First-principles data

Formula; Space group; Case; Functional; Remark; Vacuum work function [eV]; experiment
YAuGe; P63mc; (11-20) surface, 8.9 Å film; GGA-PBE; -; 3.83; -
NiZnSn2(10-10) surface; P-3m1; slab thickness = 7.2 Å; DFT-LDA; -; 4.45; -
CrB; Cmcm; (001) surface, 8.7 Å film; GGA-PBEsol; -; 4.82; CrB (Cmcm): work function 3.02 eV (extrapolated to 0 K from linear high-temperature dependence)
rock-salt zirconium nitride(001) surface; -; slab thickness = 11.4 Å; r²SCAN+rVV10; -; 2.28; ZrN (Fm-3m): work function 3.9 eV
FeCoNi; -; (100) film, about 12 Å thick ({0001} on the underlying hexagonal axes); DFT-LDA; -; 5.40; -
HfSnTe2Se2; -; sheet; GGA-PBE; doubtful; 5.40; -
Sc2AlAs3; Immm; (001) surface, 5.7 Å film; GGA-PBEsol; -; 4.03; -
vanadium disilicide; -; (0001) film, approx. thickness 8 Å, Ta instead of the outermost V; GGA-PBE; doubtful; 3.86; -
hcp copper(0001) surface; P63/mmc; slab thickness = 10.3 Å; GGA-PBE; -; 4.72; Cu (Fm-3m): work function 4.7 eV (photoelectric)
MgBC(11-20) surface; P-6m2; slab thickness = 5.7 Å; GGA-PBEsol; -; 3.37; -
ordered PtGe0.5Si0.5(010) surface; Pmc21; slab thickness = 6.0 Å; GGA-PBEsol; -; 4.84; -
NiCo2Ge2; P3m1; (11-20) surface, 7.7 Å film; DFT-LDA; -; 5.07; -
face-centered cubic iridium(001) surface; -; slab thickness = 11.6 Å; AM05; -; 5.55; work function 5.67 eV (fcc, single crystal, (001) face)
LaAu2(10-11) surface; P6/mmm; slab thickness = 5.4 Å; GGA-PBEsol; -; 3.42; -
TiCo3; -; (111) film, approx. thickness 8 Å, Al instead of the outermost Co; r²SCAN; -; 4.09; -
moncheite (platinum ditelluride); -; (10-10) surface plane, slab thickness = 14.0 Å; GGA-PBEsol; -; 4.85; PtTe2 (1T, P-3m1): work function 4.65 eV (single crystal, (001) face, ultraviolet photoelectron spectroscopy)
VPt3Se8; P-3m1; sheet, 1L; PW91; -; 5.29; -
ordered W0.5Mo0.5GeSi(010) surface; Amm2; slab thickness = 9.3 Å; GGA-PBE; -; 4.32; -
B19 TiPt(100) surface; Pmma; slab thickness = 6.9 Å; GGA-PBEsol; -; 4.19; -
germanium dioxide(001) surface; I41/amd; slab thickness = 9.1 Å; GGA-PBE; -; 6.89; GeO2 (rutile, P42/mnm): work function 5.5 eV
beta-LiPb; Pm-3m; (110) surface, 17.6 Å film; GGA-PBEsol; -; 3.70; -
ScTaGa2As2; F222; (110) surface, 8.8 Å film; GGA-PBEsol; -; 4.03; -
molybdenum phosphide(11-20) surface; P-6m2; slab thickness = 6.5 Å; GGA-PBEsol; -; 4.64; -
TiTaSi4(010) surface; P21/m; slab thickness = 3.6 Å; rSCAN; -; 4.53; -
ordered Ta0.5Nb0.5Se0.25S0.75Te; -; sheet; GGA-PBE; -; 5.08; -
MnP-type platinum monogermanide(100) surface; Pnma; slab thickness = 11.6 Å; GGA-PBE; -; 4.76; -
CoPd(11-20) surface; R-3m; slab thickness = 5.3 Å; GGA-PBEsol; -; 4.64; -
ordered Ta2Se0.5S0.5; P4mm; sheet, 1L; GGA-PBEsol; doubtful; 3.71; -
Cu3Si; I4/mmm; (100) surface, 7.2 Å film; revPBE; -; 4.45; -
TaNbSe8; P422; (100) surface, 18.0 Å film; DFT-LDA; -; 5.51; -
TaSi3C4(11-20) surface; P3m1; slab thickness = 4.7 Å; RPBE; -; 4.45; -
BaPtSi; -; (001) film, about 10 Å thick (on the ordered crystal's own axes), with Ag for the outermost Pt; GGA-PBE; -; 2.95; -